PBEsol predicts that hexagonal SnIn$_{2}$Fe$_{6}$Sb (P$\bar{6}$m2) has a ΔH$_{f}$ of 0.18 eV atom⁻¹.

r2SCAN predicts that trigonal AlGa$_{2}$NAs$_{2}$ (P$\bar{3}$m1) has a V/N of 15.4 A^3/atom.

PBEsol predicts that alpha-cristobalite germania has a compression modulus of 18 GPa. When GeO2 (argutite, P42/mnm) is measured, the bulk modulus is 258 GPa (isothermal).

PBEsol gives orthorhombic ZnAgCsSe$_{2}$ (Cmme) a computed minimum vertical band gap of 1.837 eV.

sX-LDA predicts that rhombohedral CeNF (R$\bar{3}$m) (cell parameters taken from ThNF) has a computed band gap of 2.14 eV.

LAK gives orthorhombic MoCr$_{4}$V$_{2}$Ta (Pmmm) (remark: doubtful: it includes the strain energy of another functional's geometry) a ΔH$_{f}$ of 0.34 eV atom⁻¹.

r2SCAN predicts that trigonal WLiRbO$_{4}$ (P31c) has a ΔH$_{f}$ of -2.41 eV atom⁻¹.

rev-vdW-DF2 predicts that triclinic N (nitrogen) (P$\bar{1}$) (under 1 GPa) has a largest N–ligand distance in the first coordination shell of 1.108 Å and a dilatation ΔV/V of -15.75 %.

r2SCAN gives tetragonal Nb$_{5}$Ge$_{3}$ (I4/mcm) (ε$_{biax}$ = -0.5% in the (100) plane) an electronic DOS in a window of about ±0.4 eV centered on the Fermi energy of 0.411 states/eV per atom, a strain energy per atom of 1.036 meV/atom and an average in-plane stress (tensile positive) of -2.013 GPa.

PBEsol predicts that tetragonal RuO$_{2}$ (ruthenium(IV) oxide) (P4$_{2}$/mnm) has a V/N of 10.3 A^3/atom. When it is measured, the volume is 10.45 Å³/atom (diffraction).

HSE06 gives tetragonal Cu$_{2}$BeI$_{4}$ (I$\bar{4}$2m) a V/N of 30.5 A^3/atom.

PBEsol gives Cs2UO4 (I4/mmm) (+2.25% biaxial strain in the (001) plane, other dimensions held) a softest optical mode frequency at q = 0 (negative if unstable) of 60.75 1/cm, an average ε$_{∞}$ of 4.039, an isotropically averaged refractive index n(λ → ∞) of 2.010 and a n$_{e}$ − n$_{o}$ of -0.260.

vdW-DF-C09 gives hexagonal Co$_{2}$Cu$_{3}$Mo (P$\bar{6}$m2) (cell parameters taken from MoRu$_{3}$Co$_{2}$) an electronic DOS in a window of about ±0.2 eV centered on the Fermi energy of 1.042 states/eV per atom, a spin polarization P close to the Fermi level of -49.23 % and a maximum spin magnetic moment on a single atom of 1.654 μB.

PBEsol predicts that face-centered cubic tantalum has a V/N of 18.2 A^3/atom. In experiments on Ta (P-421m), the volume is 18.41 Å³/atom (diffraction).

SevenNet-l3i5 (machine-learned potential) gives monoclinic GdSbSO$_{2}$ (Cm) a ΔH$_{f}$ of -1.83 eV atom⁻¹.

N12 gives tetragonal PbNbTiHf (P4mm) a θ$_{D}$ from elastic constants of 258.4 K.